Calculated properties

crystal; space group; case; lab value; functional; remark; result
Hf₃SiO₈; No. 215; lattice fixed to that of Hf₃TiO₈; -; GW (G₀W₀@PBE); -; calculated minimum direct band gap 5.837 eV
orthorhombic BaH₂; -; -; a = 6.782, b = 4.16, c = 7.843 Å (orthorhombic cotunnite-type, 298 K, Pnma setting, neutron powder diffraction, on the paper's own axes), density = 4.21 g/cm³ (C29); DFT (PBEsol); -; "a-axis length 6.632 Å; lattice constant b 4.110 Å; c 7.702 Å; mass density 4.408 g/cc; ⟨dNN⟩ 2.625 Å; smallest first-neighbour distance of barium 2.550 Å"
LaAgSb₂; No. 129; -; -; DFT (PBEsol); -; cell volume per atom 25.5 Å³/atom
BaCdBiF; No. 129; under uniaxial strain of +2% in the [001] direction, other dimensions fixed; -; DFT (PBE); without LO-TO splitting; top zone-centre optical mode 193 1/cm
L12 Ni₃Fe; -; -; C12 = 148 GPa (298 K), C44 = 123 GPa (rectangular parallelepiped resonance), ordered moment = 3.1 μB (single crystal, for Fe, 300 K, atomically ordered, neutron scattering); vdW-DF-C09; -; "C12 183.0 GPa; C44 142.2 GPa; maximum spin magnetic moment on a single atom 2.863 Bohr magnetons"
FeOCl-type ZrNBr; -; (001) biaxial strain, ε = -0.8%; -; r2SCAN+D3(BJ); -; "orientationally averaged effective hole mass (harmonic average) 0.784 m0; strain energy 1.871 meV atom⁻¹; half-trace of the in-plane stress tensor (compression negative) -1.662 GPa"
AuBr; No. 138; -4.5% [100] uniaxial strain; -; MACE-MPA-0+D3(BJ) (machine-learned potential); without LO-TO splitting; top zone-centre optical mode 244 1/cm
ScN; No. 225; -; volume = 10.94 Å³/atom (diffraction); DFT-LDA; -; cell volume per atom 10.8 Å³/atom
Ba₃AsPO₈; No. 160; +3% [0001] uniaxial strain; -; DFT (r2SCAN); -; calculated band gap 5.11 eV
TiNb₄C₂N₃; No. 160; -; -; PET-MAD-S 1.6 (machine-learned potential); -; ΔHf -1.11 eV per atom
In2Ga2SSe3; P3m1; -1% biaxial strain in the (0001) plane; -; r2SCAN+D3(BJ); -; CBM effective mass 0.16 m0
ordered MgS₀.₈Se₀.₂; No. 160; -; -; DFT (PBE); -; orientationally averaged effective hole mass (harmonic average) 0.718 m0